GGA-PBEsol run on ordered ZnS0.5Se0.5 (space group #156) finished: single-crystal elastic constant C33 = 137.2 GPa, single-crystal elastic constant C44 = 25.40 GPa, ν_H = 0.313, polycrystalline longitudinal elastic wave velocity v_l = 4.818 km/s, aggregate shear-wave velocity V_S = 2.513 km/s, Θ_D (elastic) = 304.8 K
GGA-PBEsol run on B8Hf3Nb (space group #191) finished: crystal density = 10.35 g/cm3, ⟨d_NN⟩ = 2.022 angstrom, a = 6.228 angstrom, cell length c = 3.414 angstrom, mean separation ⟨d⟩ between hafnium and its 12 closest neighbors = 2.481 angstrom, mean separation ⟨d⟩ between niobium and its 12 closest neighbors = 2.473 angstrom
PET-OMAD-S (machine-learned potential) run on ordered Mo0.5W0.5C (space group #164) (remark: without LO-TO splitting) finished: highest phonon wavenumber at q = 0 (without LO–TO splitting) = 730 1/cm
GGA-PBEsol run on rocksalt NZr (space group #225) finished: DOS within ~0.2 eV of E_F = 0.326 states/eV per atom, mean magnitude of the group velocity on the Fermi surface = 10.37 10⁵ m/s, G_VRH = 161.9 GPa, Young's modulus (Voigt–Reuss–Hill average) = 404.9 GPa, single-crystal elastic constant C11 = 589.5 GPa, single-crystal elastic constant C12 = 110.1 GPa [measured: shear modulus 153 GPa (rock salt, average shear modulus), Young's modulus 510 GPa (fcc), C11 471 GPa (rock salt), C12 88 GPa (rock salt)]
GGA-PBEsol run on CaGaHSi (space group #156) finished: single-crystal elastic constant C44 = 41.31 GPa, ν_H = 0.197, polycrystalline longitudinal elastic wave velocity v_l = 5.841 km/s, aggregate shear-wave velocity V_S = 3.587 km/s, Θ_D (elastic) = 463.8 K
GW (G0W0 from PBE) run on 3C-CSi (space group #216), -1.6% [110] uniaxial strain finished: calculated electronic band gap = 2.05 eV [measured: unstrained CSi (3C, F-43m): band gap 2.36 eV (298 K)]
GGA-PBEsol run on L12 Al3Lu finished: resistivity ρ at 300 K = 7.3 micro-ohm cm
PET-OMat-S (machine-learned potential) run on CaSn2Sb2 (space group P-3m1) (remark: without LO-TO splitting) finished: highest phonon wavenumber at q = 0 (without LO–TO splitting) = 115 1/cm
DFT-LDA run on rocksalt CaS (space group #225) finished: harmonic mean of the directional hole effective masses = 0.448 m_0, G_VRH = 45.45 GPa, Young's modulus (Voigt–Reuss–Hill average) = 111.5 GPa, single-crystal elastic constant C11 = 156.1 GPa, single-crystal elastic constant C12 = 23.78 GPa, single-crystal elastic constant C44 = 35.20 GPa
GGA-PBE run on cubic SeZn finished: calculated electronic band gap = 1.35 eV [measured: band gap 2.6 eV (300 K)]
GGA-PBE run on AlCNbTi (space group #187) finished: E_form = -0.70 eV/atom
DFT-LDA run on omega-Ti, P = 12 GPa (remark: doubtful: the average over energy may be far from the value at the Fermi level itself, and can even change the other way) finished: DOS within ~0.2 eV of E_F = 0.924 states/eV per atom
PET-OMAD-S (machine-learned potential) run on rocksalt IRb finished: polycrystalline longitudinal elastic wave velocity v_l = 2.202 km/s, aggregate shear-wave velocity V_S = 1.169 km/s, Θ_D (elastic) = 106.6 K [measured: longitudinal speed of sound 2.25 km/s (at 298 K), transverse speed of sound 1.16 km/s (B1, polycrystal), Debye temperature 102 K (from elastic constants)]
DFT-LDA run on SiSr (space group #63) finished: atomic volume = 25.9 A^3/atom [measured: volume 27.64 Å³/atom (diffraction)]
PET-OMAD-S (machine-learned potential) run on CuIn2Ir (space group #123) finished: min. optical phonon freq. at Γ (imag. as negative) = 98.41 1/cm
PBE+rVV10L run on sudburyite (PdSb) (space group #194), +2% (0001) biaxial strain finished: DOS within ~0.2 eV of E_F = 0.507 states/eV per atom, mean magnitude of the group velocity on the Fermi surface = 7.480 10⁵ m/s, energy relative to the unstrained structure = 8.217 meV per atom, direction-averaged in-plane stress σ_ip (positive for tension) = 3.006 GPa
r²SCAN run on zincblende ClCu finished: atomic volume = 19.2 A^3/atom [measured: volume 19.90 Å³/atom (diffraction)]
GGA-PBEsol run on hexagonal B2Ti finished: single-crystal elastic constant C33 = 475.4 GPa, single-crystal elastic constant C44 = 275.7 GPa, ν_H = 0.120, polycrystalline longitudinal elastic wave velocity v_l = 11.68 km/s, aggregate shear-wave velocity V_S = 7.670 km/s, Θ_D (elastic) = 1232 K [measured: C33 440 GPa (single crystal), C44 260 GPa (single crystal, dynamic resonance), Poisson's ratio 0.11 (AlB2 type), longitudinal speed of sound 10.79 km/s (ceramic, sample density 4.36 g/cm3), transverse speed of sound 7.31 km/s (typical polycrystalline ceramic, density 4.48 g/cm3), Debye temperature 1217 K (from elastic constants, resonant ultrasound spectroscopy)]
PET-OMAD-S (machine-learned potential) run on B1 CNb finished: atomic volume = 11.0 A^3/atom [measured: volume 11.16 Å³/atom (diffraction)]
GGA-PBEsol run on ordered Sc0.5Al0.5N (space group #115), +1.5% biaxial strain in (100), no Poisson relaxation finished: electron effective mass m* = 0.64 m_0
r²SCAN run on C2MoV (space group #164) finished: DOS within ~0.2 eV of E_F = 0.754 states/eV per atom, mean magnitude of the group velocity on the Fermi surface = 3.016 10⁵ m/s, isotropically averaged Drude plasma energy = 4.903 eV, ħω_p,ab = 4.971 eV, Drude plasma frequency for light polarized along c = 4.763 eV, ⟨ρλ⟩ (orientational average) = 7.468 10⁻¹⁶ Ω m²
GGA-PBEsol run on ordered Ga0.5Al0.5P (space group #115), +1.2% (110) biaxial strain (remark: doubtful) finished: relative change in the (110) interplanar spacing = -1.179 %
HSE06@PBE run on rocksalt FNa, +1% [111] uniaxial strain finished: calculated lowest direct bandgap = 8.403 eV [measured: unstrained FNa (Fm-3m): band gap 11.5 eV]
GGA-PBE run on CMoW (space group #156) finished: DOS within ~0.2 eV of E_F = 0.477 states/eV per atom, mean magnitude of the group velocity on the Fermi surface = 6.409 10⁵ m/s